Experiment gives unstrained UNi2In (MnCu2Al type, Fm-3m) a band gap of 0 eV (a metal, no gap).
Task: estimate the HISS result for L21 UNi2In ((001) in-plane biaxial strain of +1.2%).
Answer: calculated band gap 0.00 eV

Task: estimate the r2SCAN result for Ni6CuAgGa4 (I4/mmm).
Answer: calculated band gap 0.00 eV

Task: estimate the SOGGA result for NbRu7 (Fm-3m).
Answer: calculated band gap 0.00 eV

Task: estimate the DSH result for Na2MgGeS4 (I-42m).
Answer: calculated band gap 4.41 eV

Q: What does PBEsol give for Na5CuN2 (I4/mmm) (at 6 GPa)?
A: The calculated band gap is 0.00 eV.

Task: estimate the GW (G0W0 from r²SCAN) result for Pb4Zn4Se7Te (P3m1).
Answer: calculated band gap 0.40 eV

Task: estimate the HSEsol result for CdLaCuAsP (Cm) (lattice parameters set to MgLaCuAsP values).
Answer: calculated band gap 0.58 eV

Task: estimate the LDA result for CoPd2 (Cmcm) (AFM ↑↓↑↓).
Answer: calculated band gap 0.00 eV

Task: estimate the HSE12+SOC result for AgSnBi (P42/mmc).
Answer: calculated band gap 0.00 eV

As measured, unstrained K2TeBr6 (P21/c) has an optical gap of 2.17 eV (optical).
Task: estimate the HSE06 result for cubic potassium hexabromotellurate (uniaxial strain ε = -2% along [001]).
Answer: calculated band gap 2.53 eV

As measured, unstrained AgGaP2Se6 (α, orthorhombic, Pbca) has a band gap of 2.6 eV.
Q: What does mBJ give for AgGaP2Se6 (P-31c) ((0001) in-plane biaxial strain of +0.5%)?
A: The calculated band gap is 1.31 eV.

Task: estimate the GW (G0W0 from HSE06) result for Ba2BiSbO6 (R-3) ((0001) in-plane biaxial strain of -0.5%).
Answer: calculated band gap 3.37 eV